Simulation summary

[derived from AMSET without the carriers' screening of phonons (r²SCAN's bands fitted to HSE06's, with spin-orbit coupling), and from the phonons' Boltzmann equation (r²SCAN+rVV10)] wurtzite indium phosphide in P63mc: peak figure of merit with holes at 600 K for the lattice scaled from 300 K = 0.061
[Eliashberg theory (on r²SCAN's linear response, with PBEsol's spin-orbit correction)] AuLaLi2 in Pmmn: Sommerfeld coefficient γ in r2SCAN, with any correction for spin-orbit coupling = 7.98 mJ/(mol K²), superconducting temperature by anisotropic Eliashberg theory in r2SCAN, with any correction for spin-orbit coupling = 0.6 K, electron-phonon coupling λ = 0.51, superconducting temperature by isotropic Eliashberg theory = 0.6 K, London penetration depth without defects in r2SCAN, with any correction for spin-orbit coupling = 89 nm, coherence length without defects in r2SCAN, with any correction for spin-orbit coupling = 509 nm
[HSE06] orthorhombic calcium zirconate in Pnma: lattice thermal conductivity along a at 300 K by the Boltzmann equation in HSE06 = 3.93 W/(m K), lattice thermal conductivity along b at 300 K by the Boltzmann equation in HSE06 = 4.60 W/(m K), lattice thermal conductivity along c at 300 K by the Boltzmann equation in HSE06 = 4.51 W/(m K), free path beyond which half of the heat is carried at 300 K by the Boltzmann equation in HSE06 = 26.0 nm, mean lattice thermal conductivity with one isotope of each element at 300 K by the Boltzmann equation in HSE06 = 4.38 W/(m K), share of the heat-carrying phonons' scattering that is by four-phonon collisions at 300 K by the Boltzmann equation in HSE06 = 15.2 %; vs measured: thermal conductivity 4.6 W/(m K) (commercial dielectric ceramic grade)
[Boltzmann equation in r²SCAN+rVV10] HgMgSe2 in Pmn21: share of the lattice thermal conductivity that is tunnelling between modes at 300 K by the Boltzmann equation in r2SCAN = 14.08 %, ratio of the best direction's lattice thermal conductivity to the worst's at 300 K by the Boltzmann equation in r2SCAN = 2.47, lattice thermal conductivity in its worst direction at 300 K by the Boltzmann equation in r2SCAN = 0.43 W/(m K), mean width of the phonons, as a share of their frequency, at 300 K by the Boltzmann equation in r2SCAN = 6.11 %, mean lattice thermal conductivity at 300 K by the Boltzmann equation in r2SCAN = 0.74 W/(m K)
[HSE06+D3] InBi3S6 in R3m: formation energy = -0.46 eV per atom
[PBEsol] chalcopyrite magnesium silicon arsenide, temperature: 300: lattice thermal conductivity along c at 300 K by the Boltzmann equation in PBEsol = 10.83 W/(m K)
[r²SCAN+rVV10] cubic Laves phase Be2Ta: bulk modulus = 176 GPa
[r²SCAN+U] BaHo2NiO5 in Immm (remark: without LO-TO splitting): highest zone-center phonon = 787 cm⁻¹
[r²SCAN] spinel In5CuS8 (remark: without LO-TO splitting): highest zone-center phonon = 362 cm⁻¹; vs measured: In5CuS8 (thiospinel, F-43m): highest zone-centre phonon 360 cm⁻¹ (film, 300 K, Raman)
[HSE06] Al2Zn3Te6 in R3: theoretical band gap = 2.53 eV
[Boltzmann equation in r²SCAN+rVV10] Tl2Li2GeTe4 in Fmm2: mean width of the phonons, as a share of their frequency, at 300 K by the Boltzmann equation in r2SCAN = 8.71 %
[r²SCAN] ZnPtCa2 in Amm2: spin polarisation of the current, negative for the minority spin = 0.00 %, lowest plasma frequency of any direction = 3.46 eV, highest plasma frequency of any direction = 5.34 eV, resistivity times mean free path = 16.7 10⁻¹⁶ Ω m², resistivity times mean free path, along the best axis = 11.9 10⁻¹⁶ Ω m², resistivity times mean free path, along the worst axis = 22.3 10⁻¹⁶ Ω m²